crystal, space group, case, method, remark, result, measured
ordered In₀.₅Ga₀.₅Se, -, nanosheet, PBEsol+SOC, doubtful, CBM depth below vacuum 4.4 eV, -
Al3 In3 N8 Sc2, "Cmm2, no. 35", +0.75% shear deformation between [100] and [001], DFT (PBE), -, E_strain 0.200 meV atom⁻¹; stress in shear 0.634 GPa, -
BaSrHf2O6, P4/mmm, -, PET-MAD-S 1.6+D3(BJ) (machine-learned potential), -, cell volume per atom 14 Å³/atom, -
Ag1 Ca1 O2, "Cmme, no. 67", +1.2% uniaxial deformation along [001], DFT (PBEsol), -, lattice parameter a 6.793 Å; length of lattice vector b 9.027 Å; c-axis length 3.434 Å; mass density 5.676 g/cm³; mean nearest-neighbour distance 2.188 Å; min. Ag–1NN distance 2.093 Å, -
O4 Sn1 Ti1, "Pnc2, no. 30", -, revPBE, -, "calculated direct gap Eg,dir 3.065 eV", -
Al1 Mo4 Se8, "F4̄3m, no. 216", -, DFT (PBE), -, calculated energy gap 0.0 eV, -
tantalum tetratelluride (TaTe₄), "P4/mcc, no. 124", -, DFT-LDA, without LO-TO splitting, top zone-centre optical mode 186 1/cm, -
Mn1 Ru1, "Cmmm, no. 65", -, DFT (PBE), not the ground state, mass density 9.568 g/cm³; mean nearest-neighbour distance 2.556 Å; lattice parameter a 2.894 Å; length of lattice vector b 4.440 Å; c-axis length 4.215 Å; avg. NN distance at the Mn site (14 neighbors) 2.775 Å, -
Mo1 Re1 Te4, "P6̄m2, no. 187", -, PBE+D3(BJ), -, density of states within about 0.2 eV of the Fermi energy 0.565 states/eV per atom; spin polarization near the Fermi level 24.24 %; maximum site-projected spin moment 0.488 μB, -
Al6 N5 Sb1, "P3m1, no. 156", -, SevenNet-0 (machine-learned potential), -, C11 248.3 GPa; C12 114.5 GPa; C13 55.57 GPa; C33 123.0 GPa; C44 -14.80 GPa, -
Cr1 Se4 Ta1, -, nanosheet, WC, -, density of states within about 0.2 eV of the Fermi energy 0.382 states/eV per atom; spin polarization near the Fermi level 12.78 %; maximum site-projected spin moment 2.384 μB, -
ferroelectric lithium metaniobate, -, -, DFT-LDA, -, cell volume per atom 10 Å³/atom, "volume 10.62 Å³/atom (293 K, diffraction)"
KAlO2, Fd-3m, -, r2SCAN meta-GGA, -, cell volume per atom 16 Å³/atom, KAlO2 (Pbca): volume 14.35 Å³/atom (diffraction)
tetragonal rutile tin(IV) oxide, -, +0.75% uniaxial deformation along [001], CHGNet 0.3.0+D3(BJ) (machine-learned potential), without LO-TO splitting, top zone-centre optical mode 656 1/cm, unstrained SnO2 (P42/mnm): highest zone-centre phonon 781 cm⁻¹ (Raman)
10H-zinc monosulfide, -, -1% uniaxial deformation along [112̄0], r2SCAN meta-GGA, -, hole conductivity effective mass (directional harmonic mean) 0.507 m0, "unstrained ZnS (phase not stated): hole mass 0.58 m_e (300 K, zincblende and wurtzite not distinguished)"
I2 Mo1 P2 W1, "P6̄m2, no. 187", -, LAK, -, density of states within about 0.2 eV of the Fermi energy 0.701 states/eV per atom, -
Ti1 W1 Zn6, "P4/mmm, no. 123", -, DFT-LDA, without LO-TO splitting, top zone-centre optical mode 292 1/cm, -
Co2CrFe3O8, R-3m, "+1.5% biaxial strain in the (0001) plane, other dimensions held", rigid-ion Morse (force field), -, E_strain 5.847 meV atom⁻¹; average of the two in-plane principal stresses (tension taken as positive) 5.828 GPa, -
Co3 Ir1, "P6̄m2, no. 187", "+2% biaxial strain in (0001), no Poisson relaxation", DFT (PBEsol), -, density of states within about 0.2 eV of the Fermi energy 1.254 states/eV per atom; mean Fermi velocity ⟨vF⟩ 2.611 10⁵ m/s; spin polarization near the Fermi level -9.61 %; maximum site-projected spin moment 1.705 μB; E_strain 17.62 meV atom⁻¹; average of the two in-plane principal stresses (tension taken as positive) 11.67 GPa, -
BaSrHfPbO6, F-43m, -, DFT (PBE), -, "calculated direct gap Eg,dir 2.553 eV", -
C2 Ge2 Si3 Sn1, "Pmm2, no. 25", -1.5% uniaxial deformation along [010], DFT (PBEsol), -, "density of states within about 0.2 eV of the Fermi energy 0.243 states/eV per atom; E_strain 1.681 meV atom⁻¹; uniaxial stress (+ tensile, − compressive) -2.151 GPa", -
Cu1 Mn1 Se7 V2, "C2, no. 5", -, PET-OMat-S (machine-learned potential), -, GH 9.54 GPa; Young's modulus (Voigt–Reuss–Hill average) 26.31 GPa, -
moly disulfide (MoS₂), -, "nanosheet, +4% in-plane biaxial strain", non-SCC DFTB+LJ (tight binding), -, frequency of the lowest Γ-point optical mode (negative values denote imaginary frequencies) 474.2 1/cm, -
MnP-type iron monoarsenide, -, (001)-plane biaxial strain: -1.5%, DFT (PBEsol), doubtful, density of states within about 0.2 eV of the Fermi energy 0.316 states/eV per atom; E_strain 5.895 meV atom⁻¹, -
Co1 Cu1 Ta1, "Cmcm, no. 63", +1.5% shear deformation between [001] and [010], EAM (force field), -, E_strain 0.457 meV atom⁻¹; stress in shear 0.744 GPa, -
Cr2NCl, P3m1, -, PET-OMat-S (machine-learned potential), -, GH 31.94 GPa; Young's modulus (Voigt–Reuss–Hill average) 81.74 GPa; C11 163.9 GPa; C12 106.9 GPa; C13 10.43 GPa; C33 70.51 GPa, -
V4CN3, Pm-3m, on the lattice of Ti4CN3, DFT (PBE), -, density of states within about 0.2 eV of the Fermi energy 0.919 states/eV per atom; GH 126.7 GPa; Young's modulus (Voigt–Reuss–Hill average) 309.5 GPa; C11 340.5 GPa; C44 134.0 GPa; aggregate compressional wave velocity VP 8.021 km/s, -
Al1 Ga1 O3, "R3m, no. 160", -, DFT-LDA, -, effective mass of electrons 0.30 m0, -
w-boron nitride, "P6₃mc, no. 186", at 4 gigapascals, DFT-LDA, without LO-TO splitting, top zone-centre optical mode 1140 1/cm, "BN (hexagonal, P63/mmc) at ambient pressure: highest zone-centre phonon 1370 cm⁻¹ (Lorentz oscillator parameters from literature infrared data)"
α-diiron trioxide, "R3̄c, no. 167", -, rSCAN, "doubtful: the run may have ended in a false, metastable or unconverged electronic or spin state", "calculated direct gap Eg,dir 1.271 eV", "smallest direct gap 2.58 eV (corundum, photoelectrochemical spectral response)"
ordered Hf₀.₅Zr₀.₅S₂, "I4₁/a, no. 88", -, HSE06@PBE, -, calculated energy gap 2.0 eV, -
B1 In2 P1 Sb2, "Imm2, no. 44", -, DFT (PBEsol), -, cell volume per atom 25 Å³/atom, -